First-principles data

NbTe8Zr3 [R-3m, rhombohedral], Al-for-Nb substitution (Al_{Nb}), 1/4 substitution / r2SCAN+D3(BJ) / lattice parameter along the a axis 7.842 angstrom / c 20.90 angstrom / average of the 6 shortest interatomic distances from the doping site 2.823 angstrom / change in cell volume per atom 0.948 %
AgCuK2Te2 [P-6m2, hexagonal] / r2SCAN / lattice parameter along the a axis 4.637 angstrom / c 9.812 angstrom
HfZrCoSi2 [C2/m] / r2SCAN / lattice parameter along the a axis 9.858 angstrom / b 3.852 angstrom / c 9.374 angstrom
AgPt2Sc [I4/mmm, tetragonal], Cu-for-Ag substitution (Cu_{Ag}), 1/8 substitution / r2SCAN / lattice parameter along the a axis 4.107 angstrom / c 7.742 angstrom / average of the 12 shortest interatomic distances from the doping site 2.802 angstrom / change in cell volume per atom -0.882 %
CrF6Tl [R-3, rhombohedral] / r2SCAN / lattice parameter along the a axis 5.075 angstrom / c 14.28 angstrom
Nb6RhW [Pm-3, cubic], Mo-for-W substitution (Mo_{W}), 1/4 substitution / r2SCAN / lattice parameter along the a axis 5.182 angstrom / average of the 12 shortest interatomic distances from the doping site 2.898 angstrom / change in cell volume per atom -0.046 %
OPb [P4/nmm, tetragonal], Re-for-Pb substitution (Re_{Pb}), 1/16 substitution / rVV10 / lattice parameter along the a axis 4.089 angstrom / c 4.865 angstrom / average of the 4 shortest interatomic distances from the doping site 1.982 angstrom / change in cell volume per atom -2.175 %
LiC2HO2 [P-1, triclinic] / r2SCAN / lattice parameter along the a axis 3.314 angstrom / b 4.922 angstrom / c 7.450 angstrom / mass per unit volume 1.829 g/cc / mean NN distance 1.318 angstrom / minimum interatomic distance 1.085 angstrom; vs experiment: a = 3.339, b = 4.93, c = 7.474 Å (120 K, X-ray diffraction, on the paper's own axes)